First-principles data

MoReS3Se [P3m1] by GGA-PBE (remark: doubtful: it includes the strain energy of another functional's geometry) => ΔHf -0.50 eV atom⁻¹
TaCoNiAl [P4mm, tetragonal] by GGA-PBE => ΔHf -0.42 eV atom⁻¹
PbAl2SnO6 [P4/mmm, tetragonal] by r²SCAN => ΔHf -2.03 eV atom⁻¹
HfSnO4 [Pnc2, orthorhombic] by GGA-PBEsol => ΔHf -2.69 eV atom⁻¹
Pb3Ge5 [Pm, monoclinic] by GGA-PBEsol => ΔHf 0.25 eV atom⁻¹
Ni2InAl3 [Fmm2] by GGA-PBEsol => ΔHf -0.35 eV atom⁻¹
MgCNi3 [Pm-3m, cubic] by GGA-PBEsol => ΔHf -0.17 eV atom⁻¹
CuYTe2 [P-4m2, tetragonal] by PBE+D3(BJ) => ΔHf -0.66 eV atom⁻¹
NbVN2 [P3m1] by LDA (remark: doubtful: it includes the strain energy of another functional's geometry) => ΔHf -1.09 eV atom⁻¹
HfVAlC [P-6m2, hexagonal], P3m1 ordering, 0% unlike pairs by optB88-vdW (remark: doubtful: it includes the strain energy of another functional's geometry) => ΔHf -0.61 eV atom⁻¹
Ti2MnFe [P4/mmm, tetragonal] by PET-OMat-S (machine-learned potential) => ΔHf -0.37 eV atom⁻¹
Au2CuSn3 [P-3m1, trigonal] by MACE-MPA-0 (machine-learned potential) => ΔHf -0.14 eV atom⁻¹
HfTi3O8 [C2/m] by r²SCAN => ΔHf -3.48 eV atom⁻¹
InCu2GaO4 [P-3m1, trigonal] by GGA-PBEsol => ΔHf -1.25 eV atom⁻¹
GeSiN2O [Cc, monoclinic] by GGA-PBEsol => ΔHf -1.20 eV atom⁻¹
BaCaHfZrO6 [Pmmm, orthorhombic] by BLYP (remark: doubtful: it includes the strain energy of another functional's geometry) => ΔHf -3.48 eV atom⁻¹
CdSnO3 [R32] by GGA-PBEsol => ΔHf -1.48 eV atom⁻¹
Al2PAs [P-4m2, tetragonal], P-4m2 ordering, 22% unlike pairs by LDA (remark: doubtful: it includes the strain energy of another functional's geometry) => ΔHf -0.55 eV atom⁻¹
InGa5NAs5 [P3m1, trigonal] by PBE+D3 (remark: doubtful: it includes the strain energy of another functional's geometry) => ΔHf -0.15 eV atom⁻¹
NbW5 [Cmmm, orthorhombic] by PET-MAD-S 1.6 (machine-learned potential) => ΔHf -0.02 eV atom⁻¹
NaAg4Bi2 [R-3m, rhombohedral] by SevenNet-0 (machine-learned potential) => ΔHf -0.09 eV atom⁻¹
Hf2NTe [Pmm2, orthorhombic] by GGA-PBE => ΔHf -0.67 eV atom⁻¹
Pt3Cd3Sn2 [Pmm2, orthorhombic] by GGA-PBE => ΔHf -0.17 eV atom⁻¹
Mo2S3Te [Pmn2_1, orthorhombic] by optB86b-vdW (remark: doubtful: it includes the strain energy of another functional's geometry) => ΔHf -0.84 eV atom⁻¹
Cu7Zn [P2/m, monoclinic] by GGA-PBE => ΔHf -0.02 eV atom⁻¹
In2GaAl3N6 [P3m1, trigonal] by GGA-PBE => ΔHf -0.62 eV atom⁻¹
Ag3CuIn8 [C222, orthorhombic] by MACE-MPA-0 (machine-learned potential) => ΔHf -0.02 eV atom⁻¹
rutile SnO2 by r²SCAN (remark: doubtful: it includes the strain energy of another functional's geometry) => ΔHf -1.94 eV atom⁻¹; vs experimental value: formation enthalpy -580.7 kJ/mol (tetragonal, 298 K)
Ge2Bi2Te5 [Cm, monoclinic] by PW91 (remark: doubtful: it includes the strain energy of another functional's geometry) => ΔHf -0.11 eV atom⁻¹; vs experimental value: Ge2Bi2Te5 (P-3m1): formation enthalpy -210 kJ/mol (powder, 298 K, EMF of concentration cells)
Rb2SnAs2 [Ibam, orthorhombic] by r²SCAN => ΔHf -0.55 eV atom⁻¹
In2PAs [R3m] by GGA-PBE => ΔHf -0.23 eV atom⁻¹
Sr2HfTiO6 [P4/mmm, tetragonal] by GGA-PBE (remark: doubtful: it includes the strain energy of another functional's geometry) => ΔHf -3.27 eV atom⁻¹